First-principles data

At the a fit to the RPA's screening (on r2SCAN's bands) level, pyrite-type MgSe₂ in Pa3̄ shows an inverse range of the dielectric screening of 1.22 Å⁻¹. According to GGA-PBE, SnF₃ in R3̄ has a density ρ of 3.57 g/cm³, an E_hull (compound itself excluded from the hull) of -42 meV/atom and an E_coh of 4.08 eV atom⁻¹. At the r²SCAN level, Os2ZrSn in Fm-3m shows an atomic volume of 16.9 Å3/atom. At the r2SCAN+rVV10 level, Mo5Se6Cl6 in P31m shows an atomic volume of 21.6 Å3/atom. At the HSE level, Bi₃O₄Br in P2/c shows a theoretical min. direct gap of 3.49 eV. At the GGA-PBE level, CrCa₂N₃ in P1̄ shows an atomic volume of 13.8 Å3/atom. In the lab, it shows a volume of 13.78 Å³/atom (173 K, diffraction). According to r2SCAN+U, VYb₂O₄ in Pbca has a density ρ of 8.82 g/cm³, an E_hull (compound itself excluded from the hull) of -6 meV/atom and a D(EF) of 1.22 per eV per atom. According to r²SCAN, AgRbF₂ in I4/mcm has a density ρ of 5.11 g/cm³ and an E_coh of 3.35 eV atom⁻¹. According to HSE, NaBiF₄ (sodium bismuth fluoride) in P4/mmm has a theoretical min. direct gap of 6.51 eV, a density ρ of 5.91 g/cm³ and an E_hull (compound itself excluded from the hull) of -21 meV/atom. According to r²SCAN, GaCuF₆ in R3̄ has an enthalpy of formation of -2.26 eV atom⁻¹. At the r²SCAN level, Co₃MnC in Pm3̄m shows a maximum atomic magnetic moment μ_max of 3.89 μ_B, a magnetisation μ0M of 1.70 T, a magnitude of the spin polarisation of the Fermi-level density of states of 56 % and an energy gain of the FM state over the most stable alternative spin configuration of 71 meV per magnetic atom. According to GGA-PBE, Bi₂DyO₄Br in P4/mmm has a density ρ of 8.38 g/cm³ and an E_hull (compound itself excluded from the hull) of -54 meV/atom. At the r²SCAN level, RhSc₂Si₂ in P4/mbm shows an enthalpy of formation of -1.04 eV atom⁻¹. At the GGA-PBE level, SrAu2 in Imma (no spin) shows a density ρ of 10.47 g/cm³, an E_coh of 3.31 eV atom⁻¹ and a D(EF) of 0.30 per eV per atom. According to r2SCAN+rVV10, Mn₂(SO₄)₃ (manganic sulfate) in R3 has a net magnetization of 0.12 μ_B/atom. At the GGA-PBE level, AuKO in I4/mmm shows a density ρ of 6.11 g/cm³, an E_hull (compound itself excluded from the hull) of -70 meV/atom and an E_coh of 3.22 eV atom⁻¹. According to HSE, CsPbBiF6 in P3m1 has a theoretical bandgap energy of 5.22 eV. At the r2SCAN+U level, Ti₂Ni₂Cs₄O₉ in C2 shows an atomic volume of 17.3 Å3/atom. At the vdW-DF-cx level, beta-tin(II) fluoride in P2₁2₁2₁ shows an atomic volume of 17.3 Å3/atom. In the lab, SnF2 (P212121) shows a volume of 18.11 Å³/atom (diffraction). According to r2SCAN+U, LiV2O4 in Fd-3m has an atomic volume of 10.0 Å3/atom. As measured, it has a volume of 10.00 Å³/atom (295 K, diffraction). At the HSE level, RuBa₂H₆ in Fm3̄m shows an atomic volume of 14.3 Å3/atom. According to r2SCAN with spin-orbit coupling, Sn₃PbSrCs₂ in P2₁/m (temperature: 300, doping: 20) has a conductivity effective mass at an electron concentration of 10²⁰ cm⁻³ and 300 K of 0.91 m₀, a doping-optimized n-type power factor at 300 K for a 10 fs scattering time of 16.2 μW/(cm K²), an n-type PF_max (best axis, 300 K, τ = 10 fs) of 33.0 μW/(cm K²), a p-type conductivity mass at 300 K and a doping level of 10²⁰ cm⁻³ of 0.69 m₀, a p-type PF_max (300 K, τ = 10 fs) of 11.0 μW/(cm K²) and a maximum p-type power factor along the best axis at 300 K (τ = 10 fs) of 26.1 μW/(cm K²). According to r²SCAN, Ni₄NaSb₂ in R3̄m has a net magnetization of 0.00 μ_B/atom. According to r²SCAN, Ni₃Sc₂GeSi₄ in Ibam has a theoretical bandgap energy of 0.00 eV. At the r²SCAN level, double perovskite FeCoLa₂O₆ in P2₁/c shows a net magnetization of 0.70 μ_B/atom. At the r²SCAN level, Mn₂SrO₄ in Cmmm shows a net magnetization of 0.00 μ_B/atom. At the r2SCAN+U, Reuss's bound at 300 K level, InNiNaF₆ in P312 shows a B_Reuss at 300 K at the r2SCAN+U level of 32.6 GPa. According to GGA-PBE, Th3P4-type Np₃As₄ has a density ρ of 10.90 g/cm³, an E_hull (compound itself excluded from the hull) of -6 meV/atom, an E_coh of 4.57 eV atom⁻¹ and a D(EF) of 2.46 per eV per atom. According to GGA-PBEsol, NaAlS2 in R-3m has a full-QHA αV/3 at 300 K (PBEsol) of 17.8 ×10⁻⁶ K⁻¹ and a degree of compensation of positive thermal expansion by NTE modes at T = 300 K, calculated with PBEsol of 0.0 %. According to r2SCAN+rVV10, RbVS2 in C2/c has a bulk modulus of 21 GPa. According to r2SCAN+U, V₂O₃F in Amm2 has an atomic volume of 10.5 Å3/atom. At the GGA-PBE level, CuLaLi₂As₂ in C2/m shows an enthalpy of formation of -0.82 eV atom⁻¹.